hybrid DFT (HSE06) predicts that Rb2MgHfS4 [I-42m] has a calculated VBM–CBM gap of 3.95 eV.
hybrid DFT (HSE06) gives layered perovskite Sr2VO4 a calculated VBM–CBM gap of 2.40 eV. In the lab, Sr2VO4 (I4/mmm) shows a band gap of 0.2 eV (film, optical conductivity).
hybrid DFT (HSE06) predicts that KCuSe [P-6m2] has a calculated VBM–CBM gap of 1.33 eV.
DFT (r2SCAN) predicts that Na3LaO2(O2) [#194] has a calculated VBM–CBM gap of 3.09 eV.
hybrid DFT (HSE06) gives BeHF [#63] a calculated VBM–CBM gap of 7.66 eV.
hybrid DFT (HSE06) gives KNbCl6 [#188] a calculated VBM–CBM gap of 3.43 eV.
r²SCANh predicts that orthorhombic CaPbO3 has a calculated VBM–CBM gap of 1.78 eV.
hybrid DFT (HSE06) predicts that TlPrHgTe3 [#160] (remark: 4f levels left out) has a calculated VBM–CBM gap of 1.08 eV.
evGW0 gives Mg2NCl [R-3m] a calculated VBM–CBM gap of 4.58 eV.
hybrid DFT (HSE06) gives Si4As2S11 [#38] a calculated VBM–CBM gap of 3.11 eV.
r²SCAN+U predicts that KLi2FeF6 [#107] has a calculated VBM–CBM gap of 3.07 eV.
r²SCAN+rVV10 predicts that Cs2Ag3TlP2 [R-3m] has a calculated VBM–CBM gap of 0.85 eV.